First-principles data

Compound & Space group & System & measured & Method & Remark & Result \\
\hline
L12 ZrRh$_3$ & - & - & volume 15.06 Å³/atom (diffraction) & HSE06+D3 & - & volume 14 Å³/atom \\
cubic BaSnO$_3$ & Pm-3m & - & - & r²SCAN+rVV10, corrected for spin-orbit coupling & - & formation energy -2.6 eV/atom \\
cubic perovskite BaZrO$_3$ & - & - & formation enthalpy -1779 kJ/mol (cubic perovskite, powder, 298.15 K, bomb calorimetry) & PET-OMATPES (a learned potential that was trained on r²SCAN), at its own relaxed structure and not DFT's & - & formation energy -3.6 eV/atom \\
Tl & P6$_3$/mmc & - & C33 52.8 GPa (single crystal, 300 K, ultrasonic pulse-echo), C44 7.27 GPa (alpha, hcp, single crystal, 295 K, adiabatic), C66 2.7 GPa (hcp, 300 K) & r²SCAN & - & elastic modulus C$_{33}$ 52.3 GPa; elastic modulus C$_{44}$ 7.6 GPa; elastic modulus C$_{66}$ 3.3 GPa \\
cubic BaF$_2$ & Fm-3m & r²SCAN-relaxed geometry & band gap 10.6 eV & r²SCAN with independent particles and HSE06's gap, where absorption reaches 1 per μm & by direct transitions alone, 0.12 eV above the indirect gap & calculated optical (excitonic) gap 8.88 eV \\
Mn$_3$Sn intermetallic & P6$_3$/mmc & - & bulk modulus 64.5 GPa (hexagonal kagome, antiferromagnetic, single crystal, 300 K, resonant ultrasound spectroscopy) & r²SCANh & - & bulk modulus K 70 GPa \\
TmPt$_3$ intermetallic & Pm-3m & - & a = 4.042 Å (ordered Cu3Au type) & r²SCAN+D3 & - & a-axis length 4.035 angstrom \\
sodium bromate & P213 & - & volume 15.09 Å³/atom (diffraction) & r²SCAN+D4 & - & volume 15 Å³/atom \\
monoclinic CuO & - & - & - & vdW-DF3-opt2 & the same as without the splitting, since it is a metal in vdW-DF3-opt2 & ω$_{max}$(Γ) with LO-TO splitting 528 1/cm \\
magnesium boride (MgB$_4$) & Pnma & - & volume 9.04 Å³/atom (diffraction) & GGA-PBE & - & volume 9 Å³/atom \\
NaVSi$_2$O$_6$ & C2/c & - & - & revPBE+D3 & - & elastic modulus C$_{33}$ 255 GPa; elastic modulus C$_{44}$ 59.4 GPa; elastic modulus C$_{66}$ 94.3 GPa \\
cesium mercury iodide (Cs$_2$Hg$_3$I$_8$) & Cm & - & - & HSE06+D3 & it relaxed far from the starting structure & formation energy -0.8 eV/atom \\
CsO12Se2Ta3 & #164 & - & - & vdW-DF-cx & - & formation energy -2.2 eV/atom \\
wurtzite BeO & P63mc & - & volume 6.90 Å³/atom (diffraction) & r²SCAN, at 300 K with vibrations & - & volume 7 Å³/atom \\
Ca$_4$GdO(BO$_3$)$_3$ & Cm & - & - & HSE06+D3 & - & formation energy -3.2 eV/atom \\
Ni3V2O8 & Cmce & - & - & MS2 & - & elastic modulus C$_{33}$ 232 GPa; elastic modulus C$_{44}$ 62.9 GPa; elastic modulus C$_{66}$ 68.0 GPa \\
smithsonite (ZnCO3) & R-3c & - & formation enthalpy -194.2 kcal/mol (298 K) & DFT-LDA & - & formation energy -1.7 eV/atom \\
FeOCl & Pmmn & - & - & PBE+D3 & D3 may have made this false & Fe spin moment 3.38 μB \\
alpha-GeTe & - & - & - & PBE+D3 & D3 may have made this false & calculated minimum direct band gap 0.80 eV \\
AuTeI & P2$_1$/c & - & - & GGA-PBE & - & formation energy -0.1 eV/atom \\
tetragonal PdS & - & - & optical gap 1.6 eV (at an unstated temperature) & r²SCAN0 & - & calculated VBM–CBM gap 1.6 eV \\
chalcopyrite AgAlTe$_2$ & - & - & a = 6.309, c = 11.85 Å (chalcopyrite, 298 K) & HSE & - & a-axis length 6.376 angstrom; cell parameter along the c axis 12.106 angstrom \\
Sr(NO$_3$)$_2$ & Pa-3 & - & bulk modulus 33.7 GPa (at 293 K) & RPBE & - & bulk modulus K 17 GPa \\
hexagonal Ni$_2$P & - & - & - & LAK & - & magnetic moment 0.0 μB/atom \\
Rb$_3$Ta$_2$AsS$_{11}$ & Cc & - & - & optB88-vdW & - & formation energy -1.0 eV/atom \\
NbFeSb half-Heusler & - & - & - & r²SCAN0 & - & volume 18 Å³/atom \\
sodium beta-alumina (NaAl$_{11}$O$_{17}$) & - & - & bulk modulus 150 GPa (beta alumina, ceramic, nominal composition) & rev-vdW-DF2 & - & bulk modulus K 155 GPa \\
rock salt NbC & - & - & C44 150 GPa (rock salt, single crystal) & AM05 & - & elastic modulus C$_{33}$ 727 GPa; elastic modulus C$_{44}$ 177 GPa; elastic modulus C$_{66}$ 177 GPa \\
Mg$_3$Al$_2$Si$_3$O$_{12}$ & Ia-3d & - & bulk modulus 172.8 GPa (295 K, Voigt-Reuss-Hill average of measured elastic constants) & PET-OMat, Reuss's bound at 300 K, on a structure that the potential relaxed and DFT didn't & - & bulk modulus K 150 GPa \\
BaHgSe2 & Pmc21 & on the r2SCAN+rVV10 structure & band gap 1.56 eV (optical diffuse reflectance spectroscopy) & HISS & - & calculated VBM–CBM gap 1.8 eV \\
hexagonal WC & - & - & C33 972 GPa (single crystal, ultrasonic pulse-echo), C44 328 GPa (single crystal) & BEEF-vdW & - & elastic modulus C$_{33}$ 941 GPa; elastic modulus C$_{44}$ 300 GPa; elastic modulus C$_{66}$ 235 GPa \\
spinel-type K$_2$Hg(CN)$_4$ & - & - & - & r²SCANh & - & elastic modulus C$_{33}$ 22.6 GPa; elastic modulus C$_{44}$ 2.3 GPa; elastic modulus C$_{66}$ 2.3 GPa \\